First-principles data

tetragonal CuHgZnGaTe4 (space group I-4, tetragonal) (temperature: 300) was studied in Boltzmann equation in PET-MAD, on a structure that the potential relaxed and DFT didn't, where its average κ_L at 300 K (MLIP, BTE) equals 2.98 W/(m K), its lattice thermal conductivity along the most conductive direction at 300 K from the Boltzmann transport equation with a machine-learned potential equals 3.08 W/(m K), its min. principal κ_L (300 K, BTE, MLIP) equals 2.77 W/(m K), its MLIP-based Boltzmann-transport lattice thermal conductivity anisotropy (highest/lowest direction) at 300 K equals 1.11, its average lattice thermal conductivity without isotope scattering at 300 K from the Boltzmann transport equation with a machine-learned interatomic potential equals 3.00 W/(m K) and its MLIP-predicted mean relative line width of the phonon modes at 300 K from the Peierls-Boltzmann equation equals 1.72 %.
Within Boltzmann equation in PET-MAD, on a structure that the potential relaxed and DFT didn't, orthorhombic RbSr10SnSb9 (space group Iba2, orthorhombic) (temperature: 300) is found to have an average κ_L at 300 K (MLIP, BTE) of 0.36 W/(m K), a lattice thermal conductivity along the most conductive direction at 300 K from the Boltzmann transport equation with a machine-learned potential of 0.38 W/(m K), a min. principal κ_L (300 K, BTE, MLIP) of 0.34 W/(m K), a MLIP-based Boltzmann-transport lattice thermal conductivity anisotropy (highest/lowest direction) at 300 K of 1.13, an average lattice thermal conductivity without isotope scattering at 300 K from the Boltzmann transport equation with a machine-learned interatomic potential of 0.36 W/(m K) and a MLIP-predicted mean relative line width of the phonon modes at 300 K from the Peierls-Boltzmann equation of 4.26 %.
trigonal Sr2Al2HfGeB2O12 (space group P-3, trigonal) (temperature: 300) was studied in Boltzmann equation in PET-MAD, on a structure that the potential relaxed and DFT didn't, where its average κ_L at 300 K (MLIP, BTE) equals 3.02 W/(m K), its lattice thermal conductivity along the most conductive direction at 300 K from the Boltzmann transport equation with a machine-learned potential equals 3.84 W/(m K), its min. principal κ_L (300 K, BTE, MLIP) equals 1.37 W/(m K), its MLIP-based Boltzmann-transport lattice thermal conductivity anisotropy (highest/lowest direction) at 300 K equals 2.79, its average lattice thermal conductivity without isotope scattering at 300 K from the Boltzmann transport equation with a machine-learned interatomic potential equals 3.05 W/(m K) and its MLIP-predicted mean relative line width of the phonon modes at 300 K from the Peierls-Boltzmann equation equals 2.52 %.
Within Boltzmann equation in PET-MAD, on a structure that the potential relaxed and DFT didn't, orthorhombic BaCaCdSb2 (space group Cmc2_1, orthorhombic) (temperature: 300) is found to have an average κ_L at 300 K (MLIP, BTE) of 0.52 W/(m K), a lattice thermal conductivity along the most conductive direction at 300 K from the Boltzmann transport equation with a machine-learned potential of 0.73 W/(m K), a min. principal κ_L (300 K, BTE, MLIP) of 0.34 W/(m K), a MLIP-based Boltzmann-transport lattice thermal conductivity anisotropy (highest/lowest direction) at 300 K of 2.16, an average lattice thermal conductivity without isotope scattering at 300 K from the Boltzmann transport equation with a machine-learned interatomic potential of 0.52 W/(m K) and a MLIP-predicted mean relative line width of the phonon modes at 300 K from the Peierls-Boltzmann equation of 5.05 %.
CuPdO2 (space group Pmmm) (temperature: 300) was studied in Boltzmann equation in PET-MAD, on a structure that the potential relaxed and DFT didn't, where its average κ_L at 300 K (MLIP, BTE) equals 41.72 W/(m K), its lattice thermal conductivity along the most conductive direction at 300 K from the Boltzmann transport equation with a machine-learned potential equals 58.60 W/(m K), its min. principal κ_L (300 K, BTE, MLIP) equals 31.79 W/(m K), its MLIP-based Boltzmann-transport lattice thermal conductivity anisotropy (highest/lowest direction) at 300 K equals 1.84, its average lattice thermal conductivity without isotope scattering at 300 K from the Boltzmann transport equation with a machine-learned interatomic potential equals 44.32 W/(m K) and its MLIP-predicted mean relative line width of the phonon modes at 300 K from the Peierls-Boltzmann equation equals 0.85 %.
rhombohedral CdAlSbSe (space group R3m, rhombohedral) (temperature: 300) was studied in Boltzmann equation in PET-MAD, on a structure that the potential relaxed and DFT didn't, where its average κ_L at 300 K (MLIP, BTE) equals 7.67 W/(m K), its lattice thermal conductivity along the most conductive direction at 300 K from the Boltzmann transport equation with a machine-learned potential equals 8.37 W/(m K), its min. principal κ_L (300 K, BTE, MLIP) equals 6.25 W/(m K), its MLIP-based Boltzmann-transport lattice thermal conductivity anisotropy (highest/lowest direction) at 300 K equals 1.34, its average lattice thermal conductivity without isotope scattering at 300 K from the Boltzmann transport equation with a machine-learned interatomic potential equals 7.83 W/(m K) and its MLIP-predicted mean relative line width of the phonon modes at 300 K from the Peierls-Boltzmann equation equals 1.02 %.
orthorhombic BaLa2CuO5 (space group Pnma, orthorhombic) (temperature: 300) was studied in Boltzmann equation in PET-OMat, on a structure that the potential relaxed and DFT didn't, where its average κ_L at 300 K (MLIP, BTE) equals 1.27 W/(m K), its lattice thermal conductivity along the most conductive direction at 300 K from the Boltzmann transport equation with a machine-learned potential equals 1.51 W/(m K), its min. principal κ_L (300 K, BTE, MLIP) equals 1.01 W/(m K), its MLIP-based Boltzmann-transport lattice thermal conductivity anisotropy (highest/lowest direction) at 300 K equals 1.50, its average lattice thermal conductivity without isotope scattering at 300 K from the Boltzmann transport equation with a machine-learned interatomic potential equals 1.27 W/(m K) and its MLIP-predicted mean relative line width of the phonon modes at 300 K from the Peierls-Boltzmann equation equals 5.64 %.
orthorhombic Rb2Pd3Te4 (space group Fmmm, orthorhombic) (temperature: 300) was studied in Boltzmann equation in PET-MAD, on a structure that the potential relaxed and DFT didn't, where its average κ_L at 300 K (MLIP, BTE) equals 0.42 W/(m K), its lattice thermal conductivity along the most conductive direction at 300 K from the Boltzmann transport equation with a machine-learned potential equals 0.54 W/(m K), its min. principal κ_L (300 K, BTE, MLIP) equals 0.20 W/(m K), its MLIP-based Boltzmann-transport lattice thermal conductivity anisotropy (highest/lowest direction) at 300 K equals 2.68, its average lattice thermal conductivity without isotope scattering at 300 K from the Boltzmann transport equation with a machine-learned interatomic potential equals 0.42 W/(m K) and its MLIP-predicted mean relative line width of the phonon modes at 300 K from the Peierls-Boltzmann equation equals 4.80 %.
Within Boltzmann equation in PET-MAD, on a structure that the potential relaxed and DFT didn't, monoclinic Sc2O3 (space group C2/m, monoclinic) (temperature: 300) is found to have an average κ_L at 300 K (MLIP, BTE) of 8.74 W/(m K), a lattice thermal conductivity along the most conductive direction at 300 K from the Boltzmann transport equation with a machine-learned potential of 10.79 W/(m K), a min. principal κ_L (300 K, BTE, MLIP) of 6.81 W/(m K), a MLIP-based Boltzmann-transport lattice thermal conductivity anisotropy (highest/lowest direction) at 300 K of 1.58, an average lattice thermal conductivity without isotope scattering at 300 K from the Boltzmann transport equation with a machine-learned interatomic potential of 8.74 W/(m K) and a MLIP-predicted mean relative line width of the phonon modes at 300 K from the Peierls-Boltzmann equation of 2.24 %. Measurements on Sc2O3 (Ia-3) find a thermal conductivity of 16.5 W/(m K) (295 K).
RbNi3O6 (space group C2/m) (temperature: 300) was studied in Boltzmann equation in PET-OMat, on a structure that the potential relaxed and DFT didn't, where its average κ_L at 300 K (MLIP, BTE) equals 6.11 W/(m K), its lattice thermal conductivity along the most conductive direction at 300 K from the Boltzmann transport equation with a machine-learned potential equals 9.42 W/(m K), its min. principal κ_L (300 K, BTE, MLIP) equals 0.95 W/(m K), its MLIP-based Boltzmann-transport lattice thermal conductivity anisotropy (highest/lowest direction) at 300 K equals 9.91, its average lattice thermal conductivity without isotope scattering at 300 K from the Boltzmann transport equation with a machine-learned interatomic potential equals 6.23 W/(m K) and its MLIP-predicted mean relative line width of the phonon modes at 300 K from the Peierls-Boltzmann equation equals 2.07 %.
tetragonal ZnBe2Se3 (space group I-4m2, tetragonal) (temperature: 300, grain: 20) was studied in Boltzmann equation in PET-MAD, on a structure that the potential relaxed and DFT didn't, where its average κ_L at 300 K (MLIP, BTE) equals 26.60 W/(m K), its lattice thermal conductivity along the most conductive direction at 300 K from the Boltzmann transport equation with a machine-learned potential equals 31.11 W/(m K), its min. principal κ_L (300 K, BTE, MLIP) equals 17.57 W/(m K), its MLIP-based Boltzmann-transport lattice thermal conductivity anisotropy (highest/lowest direction) at 300 K equals 1.77, its average lattice thermal conductivity without isotope scattering at 300 K from the Boltzmann transport equation with a machine-learned interatomic potential equals 30.13 W/(m K) and its MLIP-predicted mean relative line width of the phonon modes at 300 K from the Peierls-Boltzmann equation equals 0.52 %.
Na2NiO2 (space group Pnnm) (temperature: 300) was studied in Boltzmann equation in PET-MAD, on a structure that the potential relaxed and DFT didn't, where its average κ_L at 300 K (MLIP, BTE) equals 5.86 W/(m K), its lattice thermal conductivity along the most conductive direction at 300 K from the Boltzmann transport equation with a machine-learned potential equals 12.27 W/(m K), its min. principal κ_L (300 K, BTE, MLIP) equals 2.44 W/(m K), its MLIP-based Boltzmann-transport lattice thermal conductivity anisotropy (highest/lowest direction) at 300 K equals 5.04, its average lattice thermal conductivity without isotope scattering at 300 K from the Boltzmann transport equation with a machine-learned interatomic potential equals 5.91 W/(m K) and its MLIP-predicted mean relative line width of the phonon modes at 300 K from the Peierls-Boltzmann equation equals 3.07 %.
Within Boltzmann equation in PET-OMat, on a structure that the potential relaxed and DFT didn't, tetragonal MnF2 (space group I4/m, tetragonal) (temperature: 300) is found to have an average κ_L at 300 K (MLIP, BTE) of 3.67 W/(m K), a lattice thermal conductivity along the most conductive direction at 300 K from the Boltzmann transport equation with a machine-learned potential of 7.15 W/(m K), a min. principal κ_L (300 K, BTE, MLIP) of 1.92 W/(m K), a MLIP-based Boltzmann-transport lattice thermal conductivity anisotropy (highest/lowest direction) at 300 K of 3.72, an average lattice thermal conductivity without isotope scattering at 300 K from the Boltzmann transport equation with a machine-learned interatomic potential of 3.67 W/(m K) and a MLIP-predicted mean relative line width of the phonon modes at 300 K from the Peierls-Boltzmann equation of 3.35 %. In experiments on MnF2 (P42/mnm), the thermal conductivity is 7.7 W/(m K) (single crystal, along a, 300 K).
Within Boltzmann equation in PET-MAD, on a structure that the potential relaxed and DFT didn't, tetragonal ordered AlSb0.5P0.5 (space group P-4m2, tetragonal) (temperature: 300) is found to have an average κ_L at 300 K (MLIP, BTE) of 39.38 W/(m K), a lattice thermal conductivity along the most conductive direction at 300 K from the Boltzmann transport equation with a machine-learned potential of 41.72 W/(m K), a min. principal κ_L (300 K, BTE, MLIP) of 34.69 W/(m K), a MLIP-based Boltzmann-transport lattice thermal conductivity anisotropy (highest/lowest direction) at 300 K of 1.20, an average lattice thermal conductivity without isotope scattering at 300 K from the Boltzmann transport equation with a machine-learned interatomic potential of 40.30 W/(m K) and a MLIP-predicted mean relative line width of the phonon modes at 300 K from the Peierls-Boltzmann equation of 0.39 %.
Within Boltzmann equation in PET-MAD, on a structure that the potential relaxed and DFT didn't, bixbyite Al2O3 (space group Ia-3) (temperature: 300, grain: 20) is found to have an average κ_L at 300 K (MLIP, BTE) of 18.09 W/(m K), a lattice thermal conductivity along the most conductive direction at 300 K from the Boltzmann transport equation with a machine-learned potential of 18.09 W/(m K), a min. principal κ_L (300 K, BTE, MLIP) of 18.09 W/(m K), a MLIP-based Boltzmann-transport lattice thermal conductivity anisotropy (highest/lowest direction) at 300 K of 1.00, an average lattice thermal conductivity without isotope scattering at 300 K from the Boltzmann transport equation with a machine-learned interatomic potential of 18.10 W/(m K) and a MLIP-predicted mean relative line width of the phonon modes at 300 K from the Peierls-Boltzmann equation of 1.18 %. In the lab, Al2O3 (alumina) shows a thermal conductivity of 36 W/(m K) (ceramic, 300 K).
Within Boltzmann equation in PET-MAD, on a structure that the potential relaxed and DFT didn't, ZnAs2 (space group I4122) (temperature: 300) is found to have an average κ_L at 300 K (MLIP, BTE) of 4.08 W/(m K), a lattice thermal conductivity along the most conductive direction at 300 K from the Boltzmann transport equation with a machine-learned potential of 5.58 W/(m K), a min. principal κ_L (300 K, BTE, MLIP) of 3.33 W/(m K), a MLIP-based Boltzmann-transport lattice thermal conductivity anisotropy (highest/lowest direction) at 300 K of 1.67, an average lattice thermal conductivity without isotope scattering at 300 K from the Boltzmann transport equation with a machine-learned interatomic potential of 4.12 W/(m K) and a MLIP-predicted mean relative line width of the phonon modes at 300 K from the Peierls-Boltzmann equation of 2.09 %.
tetragonal CuAuGa2Te4 (space group I-4, tetragonal) (temperature: 300) was studied in Boltzmann equation in PET-MAD, on a structure that the potential relaxed and DFT didn't, where its average κ_L at 300 K (MLIP, BTE) equals 0.67 W/(m K), its lattice thermal conductivity along the most conductive direction at 300 K from the Boltzmann transport equation with a machine-learned potential equals 0.71 W/(m K), its min. principal κ_L (300 K, BTE, MLIP) equals 0.60 W/(m K), its MLIP-based Boltzmann-transport lattice thermal conductivity anisotropy (highest/lowest direction) at 300 K equals 1.17, its average lattice thermal conductivity without isotope scattering at 300 K from the Boltzmann transport equation with a machine-learned interatomic potential equals 0.68 W/(m K) and its MLIP-predicted mean relative line width of the phonon modes at 300 K from the Peierls-Boltzmann equation equals 6.94 %.
monoclinic YOF (space group C2/c, monoclinic) (temperature: 300) was studied in Boltzmann equation in PET-MAD, on a structure that the potential relaxed and DFT didn't, where its average κ_L at 300 K (MLIP, BTE) equals 2.64 W/(m K), its lattice thermal conductivity along the most conductive direction at 300 K from the Boltzmann transport equation with a machine-learned potential equals 2.75 W/(m K), its min. principal κ_L (300 K, BTE, MLIP) equals 2.53 W/(m K), its MLIP-based Boltzmann-transport lattice thermal conductivity anisotropy (highest/lowest direction) at 300 K equals 1.09, its average lattice thermal conductivity without isotope scattering at 300 K from the Boltzmann transport equation with a machine-learned interatomic potential equals 2.64 W/(m K) and its MLIP-predicted mean relative line width of the phonon modes at 300 K from the Peierls-Boltzmann equation equals 3.01 %.
Within Boltzmann equation in PET-MAD, on a structure that the potential relaxed and DFT didn't, tetragonal ordered Ga0.2Al0.8N (space group I-4m2, tetragonal) (temperature: 300, grain: 20) is found to have an average κ_L at 300 K (MLIP, BTE) of 120.81 W/(m K), a lattice thermal conductivity along the most conductive direction at 300 K from the Boltzmann transport equation with a machine-learned potential of 147.86 W/(m K), a min. principal κ_L (300 K, BTE, MLIP) of 66.70 W/(m K), a MLIP-based Boltzmann-transport lattice thermal conductivity anisotropy (highest/lowest direction) at 300 K of 2.22, an average lattice thermal conductivity without isotope scattering at 300 K from the Boltzmann transport equation with a machine-learned interatomic potential of 124.79 W/(m K) and a MLIP-predicted mean relative line width of the phonon modes at 300 K from the Peierls-Boltzmann equation of 0.23 %.
Within Boltzmann equation in PET-MAD, on a structure that the potential relaxed and DFT didn't, orthorhombic ordered Ga0.75Al0.25N (space group Pmn2_1, orthorhombic) (temperature: 300) is found to have an average κ_L at 300 K (MLIP, BTE) of 122.56 W/(m K), a lattice thermal conductivity along the most conductive direction at 300 K from the Boltzmann transport equation with a machine-learned potential of 126.99 W/(m K), a min. principal κ_L (300 K, BTE, MLIP) of 117.81 W/(m K), a MLIP-based Boltzmann-transport lattice thermal conductivity anisotropy (highest/lowest direction) at 300 K of 1.08, an average lattice thermal conductivity without isotope scattering at 300 K from the Boltzmann transport equation with a machine-learned interatomic potential of 130.67 W/(m K) and a MLIP-predicted mean relative line width of the phonon modes at 300 K from the Peierls-Boltzmann equation of 0.34 %.
Within Boltzmann equation in PET-MAD, on a structure that the potential relaxed and DFT didn't, monoclinic TaSbO5 (space group C2, monoclinic) (temperature: 300) is found to have an average κ_L at 300 K (MLIP, BTE) of 11.89 W/(m K), a lattice thermal conductivity along the most conductive direction at 300 K from the Boltzmann transport equation with a machine-learned potential of 15.43 W/(m K), a min. principal κ_L (300 K, BTE, MLIP) of 8.11 W/(m K), a MLIP-based Boltzmann-transport lattice thermal conductivity anisotropy (highest/lowest direction) at 300 K of 1.90, an average lattice thermal conductivity without isotope scattering at 300 K from the Boltzmann transport equation with a machine-learned interatomic potential of 11.91 W/(m K) and a MLIP-predicted mean relative line width of the phonon modes at 300 K from the Peierls-Boltzmann equation of 1.10 %.
Within Boltzmann equation in PET-MAD, on a structure that the potential relaxed and DFT didn't, tetragonal ZnGa2Te4 (space group I-4, tetragonal) (temperature: 300) is found to have an average κ_L at 300 K (MLIP, BTE) of 6.11 W/(m K), a lattice thermal conductivity along the most conductive direction at 300 K from the Boltzmann transport equation with a machine-learned potential of 6.64 W/(m K), a min. principal κ_L (300 K, BTE, MLIP) of 5.85 W/(m K), a MLIP-based Boltzmann-transport lattice thermal conductivity anisotropy (highest/lowest direction) at 300 K of 1.14, an average lattice thermal conductivity without isotope scattering at 300 K from the Boltzmann transport equation with a machine-learned interatomic potential of 6.29 W/(m K) and a MLIP-predicted mean relative line width of the phonon modes at 300 K from the Peierls-Boltzmann equation of 0.74 %.
Within Boltzmann equation in PET-MAD, on a structure that the potential relaxed and DFT didn't, rhombohedral GaAlO3 (space group R-3, rhombohedral) (temperature: 300) is found to have an average κ_L at 300 K (MLIP, BTE) of 15.00 W/(m K), a lattice thermal conductivity along the most conductive direction at 300 K from the Boltzmann transport equation with a machine-learned potential of 16.64 W/(m K), a min. principal κ_L (300 K, BTE, MLIP) of 14.18 W/(m K), a MLIP-based Boltzmann-transport lattice thermal conductivity anisotropy (highest/lowest direction) at 300 K of 1.17, an average lattice thermal conductivity without isotope scattering at 300 K from the Boltzmann transport equation with a machine-learned interatomic potential of 15.11 W/(m K) and a MLIP-predicted mean relative line width of the phonon modes at 300 K from the Peierls-Boltzmann equation of 1.34 %.
monoclinic PbBiTeI3 (space group P2_1/m, monoclinic) (temperature: 300) was studied in Boltzmann equation in PET-MAD, on a structure that the potential relaxed and DFT didn't, where its average κ_L at 300 K (MLIP, BTE) equals 0.77 W/(m K), its lattice thermal conductivity along the most conductive direction at 300 K from the Boltzmann transport equation with a machine-learned potential equals 1.41 W/(m K), its min. principal κ_L (300 K, BTE, MLIP) equals 0.19 W/(m K), its MLIP-based Boltzmann-transport lattice thermal conductivity anisotropy (highest/lowest direction) at 300 K equals 7.23, its average lattice thermal conductivity without isotope scattering at 300 K from the Boltzmann transport equation with a machine-learned interatomic potential equals 0.77 W/(m K) and its MLIP-predicted mean relative line width of the phonon modes at 300 K from the Peierls-Boltzmann equation equals 3.30 %.